Compound, Space group, experimental value, Functional, Computed band gap [eV]
Hf3SnO8, P-1, -, r2SCAN, 4.0
defect chalcopyrite ZnIn2Te4, -, "band gap 1.4 eV (indirect, photoconductivity)", an optimally tuned hybrid with spin-orbit coupling, 1.6
Ba2MgO3, Immm, -, HSE06, 2.8
alpha-Li2O, -, band gap 8.0 eV, DD-RSH-CAM, 9.1
Ba7CaNb4V4O24, P1, -, HSE06, 2.3
K2TeS3, P-3, -, HSE06, 3.6
sinoite (Si2ON2), -, -, DD-r2SCANH, 8.1
AcMgIn2, Pnma, -, r2SCAN, 0.0